Compound & Space group & System & experiment & Method & Remark & Result \\
\hline
moissanite-6H (SiC) & - & neutral silicon antisite on the carbon site (Si(C)) (site 1 of 3), 48-atom simulation cell & undoped SiC (6H, P63mc): band gap = 2.86 eV (300 K) & HSE06@PBE & - & calculated largest spacing between adjacent energy levels near the Fermi level 1.190 eV; calculated energy separation between the highest filled and lowest empty states 1.190 eV \\
NbMoAl6 & P4/mmm & germanium substituting for aluminum (Ge(Al)) (next to 8 Al and 4 Mo), 1 of 24 replaced & - & DFT-PBE & - & D(E) averaged from about 0.4 eV below to about 0.4 eV above E_F 0.385 states/eV per atom \\
In2SeS & P-3m1 & sheet, 1 layer & - & PBE+D3(BJ) & doubtful & EA 4.58 eV \\
VN (110) surface & F-43m & slab thickness = 10.8 Å & - & MACE-MPA-0 (machine-learned potential) & - & surface energy per unit area 1.16 J/m^2 \\
CdHg3SeTe3 & Cm & - & - & PET-OMat-S+D3(BJ) (machine-learned potential) & - & compression modulus 39 GPa \\
Mg2Cd2SnSiO8 & Imm2 & - & - & DFT-r2SCAN & - & average volume per atom 11.7 Å³ per atom \\
c-Na3PS4 (001) surface & - & slab thickness = 17.3 Å & bulk Na3PS4 (P-421c): band gap = 4.05 eV (powder, UV-vis diffuse reflectance) & PBE+D3(BJ) & - & calculated minimum direct band gap 2.365 eV \\
NaCuO2 & C2/m & - & - & DFT-PBE & - & shortest interatomic distance 1.851 angstrom \\
NbMoN2 (11-20) surface & P-6m2 & slab thickness = 8.8 Å & - & SevenNet-l3i5 (machine-learned potential) & - & surface energy per unit area 1.25 J/m^2 \\
HfSn2S6 & - & sheet & - & revPBE & - & ionization potential 6.74 eV \\
In4TeSeS2 & P3m1 & bismuth substituting for selenium (Bi(Se)), 1 of 4 replaced & - & PBE+D3(BJ) & - & ΔE_sub 1.95 eV \\
HfZrTi2N4 & Cmmm & vanadium substituting for hafnium, 1 of 4 replaced & - & DFT-PBE & - & unit-cell edge length a 6.250 angstrom; b lattice parameter 8.791 angstrom; lattice constant c 3.118 angstrom; avg. dopant–NN distance (6 neighbors) 2.151 angstrom; volumetric strain based on volume per atom -1.704 % \\
CdHgSSe & Pmm2 & neutral selenium antisite on the mercury site (Se(Hg)), 32-atom supercell, elemental reference states & - & WC & doubtful: it includes the strain energy of another functional's geometry & formation energy E_f 1.82 eV \\
Zr2GeSiO8 & I-4 & neutral oxygen vacancy defect (Vac(O)) (next to 1 Si), 24-atom simulation cell & - & HSE06@PBE & - & calculated largest spacing between adjacent energy levels near the Fermi level 3.221 eV; calculated energy separation between the highest filled and lowest empty states 3.221 eV \\
Al5N2P2As & R3m & (11-20) surface, 3.6 Å film & - & DFT-PBEsol & - & average nearest-neighbor distance 2.084 angstrom; geometric slab thickness excluding atomic radii 3.023 angstrom; shortest interatomic distance 1.802 angstrom \\
Co3NiB2 & Fmm2 & - & - & SevenNet-0 (machine-learned potential) & - & softest optical mode frequency at q = 0 (negative if unstable) -198.8 cm^-1 \\
GaB2N3 (100) surface & Imm2 & slab thickness = 4.1 Å & - & DFT-PBEsol & - & ionization potential 5.69 eV \\
NbWS2Se2 & - & sheet, +1.6% in-plane biaxial strain & - & DFT-PBEsol & - & D(E) averaged from about 0.4 eV below to about 0.4 eV above E_F 0.446 states/eV per atom \\
ZrCl4 & P2/c & - & density = 2.8 g/cm³ (specific gravity), a = 6.361, b = 7.407, c = 6.256 Å (X-ray diffraction, on the paper's own axes) & PBE+D3(BJ) & - & calculated density 2.809 g/cm³; average nearest-neighbor distance 2.395 angstrom; unit-cell edge length a 6.324 angstrom; b lattice parameter 7.407 angstrom; lattice constant c 6.208 angstrom; β (conventional cell) 108.6 deg \\
LiNi2Sn & Fm-3m & (110) surface, 10.6 Å film & - & PET-OMat-S (machine-learned potential) & - & surface energy per unit area 1.04 J/m^2 \\
Ta & Im-3m & (110) surface, 13.9 Å film & work function = 4.8 eV (bcc, (110) face) & MS2 & - & vacuum work function 4.84 eV \\
TaNb (010) surface & Cmme & slab thickness = 4.7 Å & - & DFT-PBE & - & surface energy per unit area 2.24 J/m^2 \\
La4AlGa3O12 & R-3 & - & - & PBE+D3 & - & m_e* 0.54 mₑ \\
InGaZnO4 (11-20) surface & R3m & slab thickness = 6.7 Å & bulk InGaZnO4 (R-3m): band gap = 3.5 eV (single crystal) & HSE06@PBE & - & calculated band gap 3.06 eV \\
CuIn2 & C2/m & (010) surface, 3.5 Å film & - & DFT-PBE & doubtful & D(E) averaged from about 0.2 eV below to about 0.2 eV above E_F 0.528 states/eV per atom \\
FeCo2 & - & (001) film, ~8 Å slab cut parallel to {0001} of the hexagonal parent structure, with Mn occupying the outermost Fe sites & - & DFT-r2SCAN & - & vacuum work function 4.85 eV \\
TiSn3S6Se2 & Cm & neutral sulfur antisite on the tin site (S(Sn)) (next to 5 S and 1 Se), 24-atom simulation cell & - & DFT-PBE & - & avg. 1NN radial relaxation around the defect (+ outward, − inward) -0.022 angstrom; displacement d_max of the most displaced host atom 0.291 angstrom \\
PtPdGeSi (100) surface & Pmn2_1 & slab thickness = 7.1 Å & - & DFT-PBE & - & calculated band gap 0.00 eV \\
InGa3Sb3As & Amm2 & - & - & PET-MAD-S 1.6 (machine-learned potential) & - & average volume per atom 28.9 Å³ per atom \\
Cd4MnS5 & Cm & - & - & DFT-HSE06 & - & calculated largest spacing between adjacent energy levels near the Fermi level 1.796 eV; calculated energy separation between the highest filled and lowest empty states 1.796 eV; maximum site-projected spin moment 4.492 Bohr magnetons \\
V2FePd & P4/mmm & - & - & PET-OMat-S (machine-learned potential) & - & softest optical mode frequency at q = 0 (negative if unstable) 102.7 cm^-1 \\
W2MoSi6 (001) surface & C222 & slab thickness = 13.2 Å & - & DFT-PBEsol & - & vacuum work function 4.33 eV \\